compound	space group	case	method	remark	result	expt.
CuAgBa$_{2}$	R3m, rhombohedral	-	r²SCAN+SOC	-	electronic density of states near the Fermi level (within about 0.2 eV) 0.685 states/eV per atom; average Fermi velocity 3.646 10⁵ m/s	-
Ba2CN2Br2	C2/m	(010) surface, 6.9 Å film	DFT-LDA	-	EA 1.44 eV	-
Co$_{2}$Nb	P6$_{3}$/mmc, hexagonal	-	r2SCAN meta-GGA	doubtful	cell volume per atom 13.1 Å^3/atom	Co2Nb (Fd-3m): volume = 12.95 Å³/atom (diffraction)
zinc molybdate (ZnMoO$_{4}$)	C2/m, monoclinic	neutral V$_{\mathrm{Zn}}$ defect (site 2 of 2), 24-atom cell	MS-B86bl	-	calculated largest energy gap near the Fermi level 2.732 eV; calculated energy of the lowest unoccupied state relative to the highest occupied state 2.732 eV	undoped ZnMoO4 (wolframite, P2/c): band gap = 3.22 eV